{"compound": "hexagonal NbSiC2", "space_group": "#186", "method": "PET-OMat-S (machine-learned potential)", "G_VRH [GPa]": 77.31, "modulus of elasticity (Hill average) [GPa]": 203.4, "elastic stiffness constant C11 [GPa]": 328.0, "elastic stiffness constant C12 [GPa]": 129.4, "elastic stiffness constant C13 [GPa]": 83.41, "elastic stiffness constant C33 [GPa]": 409.8}
{"compound": "tetragonal MgSnO2", "space_group": "#129", "system": "on the lattice of CdSnO2", "method": "GGA-PBE", "calculated smallest direct gap [eV]": 1.527}
{"compound": "cubic TiCo", "space_group": "#221", "system": "-4.5% biaxial strain in the (001) plane", "method": "GGA-PBE", "remark": "doubtful", "DOS within ~0.2 eV of EF [states/eV per atom]": 1.323, "avg. Fermi velocity vF [10⁵ m/s]": 2.874, "energy relative to the unstrained structure [meV per atom]": 37.40, "mean in-plane stress (negative in compression) [GPa]": -6.182}
{"compound": "monoclinic Ta3VO10", "space_group": "#6", "system": "at 15 GPa", "method": "GGA-PBEsol", "orientationally averaged effective hole mass (harmonic average) [m₀]": 2.156}
{"compound": "tetragonal In6AlP7", "space_group": "#119", "system": "+1.5% biaxial strain in the (001) plane", "method": "DFT-LDA", "lattice strain perpendicular to the (001) planes [%]": -1.724}
{"compound": "trigonal AlBNP", "space_group": "#156", "system": "-3% biaxial strain in the (0001) plane", "method": "HSE06@PBE", "calculated smallest direct gap [eV]": 2.144}
{"compound": "tetragonal NaTi2CAs", "space_group": "#99", "system": "-3.6% uniaxial strain along [100]", "method": "GGA-PBEsol", "remark": "doubtful", "DOS within ~0.2 eV of EF [states/eV per atom]": 0.509}
{"compound": "hexagonal W2Mn3Si", "space_group": "#194", "system": "-3.6% uniaxial strain along [0001], other dimensions held", "method": "GGA-PBEsol", "mean distance to the closest neighbouring atom [Å]": 2.419, "d_min(Si–first shell) [Å]": 2.322, "d_max from Si to its first coordination shell [Å]": 2.322}
{"compound": "cubic diamond (C)", "system": "-1.5% uniaxial strain along [110], other dimensions held", "method": "PBE0@PBE", "calculated smallest direct gap [eV]": 7.351, "observed": "unstrained C (diamond, Fd-3m): smallest direct gap 7.02 eV (single crystal, 295 K, reflectance)"}
{"compound": "purple plague (AuAl2)", "space_group": "Fm-3m", "system": "-0.5% uniaxial strain along [111]", "method": "GGA-PBEsol", "lowest zone-center optical phonon frequency (negative if imaginary) [1/cm]": 229.0}
{"compound": "tetragonal Hf2ZrTi2N5", "space_group": "#139", "system": "-1.5% biaxial strain in the (001) plane", "method": "GGA-PBEsol", "calculated band gap [eV]": 0.00}
{"compound": "L10 NiCu", "system": "+0.5% uniaxial strain along [110]", "method": "DFT-LDA", "avg. Fermi velocity vF [10⁵ m/s]": 2.946, "energy relative to the unstrained structure [meV per atom]": 0.079, "σ (uniaxial, tension positive) [GPa]": 0.585}
{"compound": "cubic CaTi2SnO6", "space_group": "#225", "method": "GGA-PBEsol", "electron band mass [m₀]": 0.58}
{"compound": "rhombohedral FeLa2BiO6", "space_group": "#148", "system": "+0.8% uniaxial strain along [1-100]", "method": "MACE-MPA-0 (machine-learned potential)", "average volume per atom [Å³/atom]": 14.9}
{"compound": "cubic BaZrO3", "system": "started as Pm-3m", "method": "r²SCAN", "remark": "without LO-TO splitting", "highest-frequency Γ mode without LO–TO splitting [1/cm]": 495, "observed": "highest zone-centre phonon 516 cm⁻¹ (cubic perovskite, single crystal, infrared reflectivity with Kramers-Kronig analysis)"}
{"compound": "MnCo4Ni3", "space_group": "P-4m2", "system": "-1% uniaxial strain along [001]", "method": "GGA-PBE", "average volume per atom [Å³/atom]": 11.1}
{"compound": "orthorhombic TaNb2C3", "space_group": "#71", "method": "r²SCAN", "a [Å]": 3.164, "unit-cell edge length b [Å]": 4.478, "c [Å]": 9.499, "D_calc [g/cm3]": 9.939, "mean distance to the closest neighbouring atom [Å]": 2.230, "d_min(Ta–first shell) [Å]": 2.221}
{"compound": "trigonal PbGeSi2O8", "space_group": "#156", "method": "r²SCAN", "formation energy from the elements [eV/atom]": -1.91}
{"compound": "monoclinic Sc2Y2Al3N7", "space_group": "#8", "method": "GGA-PBEsol", "electron band mass [m₀]": 0.40}
{"compound": "hexagonal WMoSe2Te2", "space_group": "#187", "system": "+1.2% biaxial strain in the (0001) plane", "method": "DFT-LDA", "average volume per atom [Å³/atom]": 22.1}
{"compound": "Na3NbO8", "space_group": "I-42m", "method": "SevenNet-0 (machine-learned potential)", "remark": "without LO-TO splitting", "highest-frequency Γ mode without LO–TO splitting [1/cm]": 852}
{"compound": "rhombohedral ScCu3Se3", "space_group": "#148", "system": "+1.5% biaxial strain in the (0001) plane", "method": "PBE0", "calculated band gap [eV]": 2.47}
{"compound": "KZnF3 fluoroperovskite", "method": "GW (G0W0@PBE)", "remark": "doubtful: the step to a band edge, which was taken from another method's bands, may not hold here", "calculated band gap [eV]": 7.04}
{"compound": "orthorhombic W5Mo2", "space_group": "#69", "system": "+2.25% biaxial strain in the (100) plane", "method": "GGA-PBE", "a [Å]": 3.131, "unit-cell edge length b [Å]": 4.592, "c [Å]": 32.20, "D_calc [g/cm3]": 15.94, "mean distance to the closest neighbouring atom [Å]": 2.777, "d_min(W–first shell) [Å]": 2.777}
{"compound": "rhombohedral ordered CoGe0.25Si0.75", "space_group": "#146", "system": "+2.4% shear strain between [0001] and [11-20]", "method": "GFN1-xTB (tight binding)", "energy relative to the unstrained structure [meV per atom]": 1.719, "shear stress [GPa]": 1.958}
{"compound": "cubic Co5N8", "space_group": "#216", "method": "optB88-vdW", "calculated band gap [eV]": 0.00}
{"compound": "tetragonal KSrHfBiO6", "space_group": "#129", "method": "SevenNet-0 (machine-learned potential)", "average volume per atom [Å³/atom]": 14.8}
{"compound": "monoclinic Ti2WMoSi4", "space_group": "#6", "method": "GGA-PBE", "formation energy from the elements [eV/atom]": -0.45}
{"compound": "orthorhombic La2Co3Cu3", "space_group": "#47", "system": "-1.2% biaxial strain in the (001) plane", "method": "RPBE", "remark": "doubtful", "DOS within ~0.2 eV of EF [states/eV per atom]": 0.589}
{"compound": "monoclinic Ti3Cr2N5", "space_group": "#12", "system": "-0.8% biaxial strain in the (010) plane", "method": "MACE-MPA-0 (machine-learned potential)", "energy relative to the unstrained structure [meV per atom]": 1.859, "mean in-plane stress (negative in compression) [GPa]": -4.275}
{"compound": "monoclinic Si", "space_group": "#12", "system": "+3.6% uniaxial strain along [100]", "method": "r²SCAN", "lowest zone-center optical phonon frequency (negative if imaginary) [1/cm]": 100.5}
{"compound": "tetragonal TiTaAgCu2", "space_group": "#107", "method": "EAM (force field)", "elastic stiffness constant C11 [GPa]": 192.0, "elastic stiffness constant C12 [GPa]": 46.88, "elastic stiffness constant C13 [GPa]": 107.8, "elastic stiffness constant C33 [GPa]": 142.6, "elastic stiffness constant C44 [GPa]": 64.50}